DFT results

[optB88-vdW] Ge2SSe (Pmc21), nanosheet, 1 layer: theoretical smallest valence-to-conduction band gap at the same k-point = 1.674 eV; vs measured: bulk Ge2SSe (alloy, Pnma): smallest direct gap = 1.38 eV (polarised absorption and photoreflectance)
[PBE] Cs2NaBr3 (P-3m1), (11-20) surface, 9.5 Å film: theoretical smallest valence-to-conduction band gap at the same k-point = 3.883 eV